DFT results

## TiZr₂N₃ (P-3m1)
r²SCAN results
remark: doubtful: it includes the strain energy of another functional's geometry
formation enthalpy: -1.92 eV per atom

## CuGaSSe (Pmm2)
GGA-PBE results
formation enthalpy: -0.52 eV per atom

## L12 NbZn₃
GGA-PBE results
D_calc: 7.861 g cm⁻³
mean NN distance: 2.784 Å
length of lattice vector a: 3.938 Å
mean Nb-site bond distance (CN = 12): 2.784 Å
measured: a = 3.934 Å (diffraction)

## MgSn₅O₆ (Cm)
MACE-MPA-0+D3(BJ) (machine-learned potential) results
lowest zone-center optical phonon frequency (negative if imaginary): 44.86 cm^-1